Simulation summary

* Ag3AuIn5Sn3 (Cm): r²SCAN density ρ 8.220 g/cm3, ⟨dNN⟩ 2.869 Å, lattice parameter along the a axis 9.381 Å, b-axis length 9.372 Å, c 8.151 Å, lattice angle β of the conventional cell 125.1 degrees
* PdPtAgZn (I4/mmm): LDA formation energy -0.3 eV per atom
* ScHfNO2 (I2_12_12_1), ε_biax = -1% in the (001) plane: sX-LDA computed minimum direct band gap 3.770 eV
* C4H12Si (Pnma): rVV10 orientationally averaged effective hole mass (harmonic average) 2.084 m_0
* scheelite-type BaMoO4 (I41/a), -3% uniaxial strain along [100]: GGA-PBEsol mean atomic volume 16 Å³/atom [experiment: unstrained BaMoO4 (I41/a): volume = 16.67 Å³/atom (298 K, diffraction)]
* HfZr3CN2 (Imm2): PET-OMAD-S (machine-learned potential) lowest optical-branch frequency at the BZ center (negative for an imaginary mode) 161.5 cm-1
* SnZrO3 (Amm2), ε_biax = +1% in the (010) plane: HSE lattice parameter along the a axis 4.105 Å, b-axis length 5.854 Å, c 6.095 Å, density ρ 5.848 g/cm3, ⟨dNN⟩ 2.047 Å, distance from oxygen to the closest atom in its first coordination shell 2.000 Å
* MgAl2GeO6 (R3): r²SCAN mean atomic volume 9 Å³/atom
* Zr3CrIn2C2 (P3m1): r²SCAN+rVV10 mean atomic volume 17 Å³/atom
* LiZr3C2 (P6_3/mmc): SOGGA DOS within ~0.4 eV of EF 0.571 states/eV per atom
* C11H15CuCl2N2O2 (P1): mBJ computed minimum direct band gap 0.987 eV
* Pd3AuSn6 (R-3m): r²SCAN+rVV10 formation energy -0.4 eV per atom
* ordered Ga0.625Al0.375As (R3m), uniaxial strain ∥ [11-20]: +1%: r²SCAN orientationally averaged effective hole mass (harmonic average) 0.188 m_0, energy relative to the unstrained structure 0.807 meV atom⁻¹, uniaxial stress (tension positive) 1.184 GPa
* SbTeSe4 (C2/c), ε_biax = +0.75% in the (001) plane: rev-vdW-DF2 DOS within ~0.4 eV of EF 0.383 states/eV per atom, energy relative to the unstrained structure 0.681 meV atom⁻¹, average in-plane normal stress (+ tensile, − compressive) 0.579 GPa
* FeW3 (Fm-3m): GGA-PBEsol formation energy 0.2 eV per atom
* C10H6As4O4 (Fmmm): r²SCAN+D3(BJ) mean atomic volume 15 Å³/atom
* YNiCu (Pmma): SevenNet-0 (machine-learned potential) (remark: doubtful: it relaxed to a cell whose proportions differ from the given one's by over 8%) compression modulus 85 GPa
* Cr5Ir (P4/mmm): AM05 (remark: doubtful: the smearing may have much effect on the result) net magnetic moment μ 0.0 Bohr magnetons per atom
* Ge5S2SeTe2 (I4mm): LAK median optical transition energy 1.837 eV
* TiRh7 (Fm-3m), ε_biax = -1% in the (110) plane: HSE computed energy band gap 0.0 eV
* Ag4NiIn3 (P2/m), ε_biax = +1% in the (100) plane: r²SCAN DOS within ~0.2 eV of EF 0.320 states/eV per atom
* Cd2GeSe4 (Ama2): PET-OMAD-S (machine-learned potential) mean atomic volume 27 Å³/atom
* In2Ge2O5 (P-3m1): GW (G0W0 from r²SCAN) computed minimum direct band gap 0.857 eV, median optical transition energy 4.893 eV
* Cu2BiSbS2Cl4 (Amm2): r²SCAN+D3(BJ) formation energy -0.7 eV per atom
* ordered Sn0.25Ge0.75O2 (C2/m): GLLB-SC computed energy band gap 3.2 eV
* Sr2CoNbO6 (Fm-3m): mBJ (remark: doubtful) effective mass of electrons 0.59 m_0
* Ca4AgSnN2 (Amm2), +1.2% uniaxial strain along [001]: GGA-PBEsol DOS within ~0.2 eV of EF 0.298 states/eV per atom, energy relative to the unstrained structure 0.566 meV atom⁻¹, uniaxial stress (tension positive) 0.753 GPa
* Ge4Se3Te (R3m): PET-MAD-S 1.6 (machine-learned potential) (remark: without LO-TO splitting) highest optical phonon frequency at Γ 231 cm-1
* Cu2GeTe3 (Imm2), -0.5% uniaxial strain along [001]: r²SCAN computed energy band gap 0.0 eV
* KNi2Te2 (I4/mmm): GGA-PBEsol second-order elastic constant C33 36.20 GPa, second-order elastic constant C44 13.46 GPa, isotropic Poisson ratio (VRH) 0.369, polycrystalline longitudinal elastic wave velocity vl 2.967 km/s, transverse sound velocity vt of the polycrystalline aggregate 1.353 km/s, Debye temperature ΘD from the average sound velocity 159.8 K
* BaPbTa2O6 (P4/mmm): GGA-PBEsol formation energy -2.6 eV per atom
* Ag2CaSiS4 (Pmn2_1), ε_biax = +1.5% in the (001) plane: HSE threshold energy for strong absorption (10 per micrometer) 4.112 eV, reflectance at 589 nm 16.13 %, n(589 nm) 2.342, extinction coefficient at 589 nm 0.000, n(193 nm) 2.257, extinction coefficient at 193 nm 1.297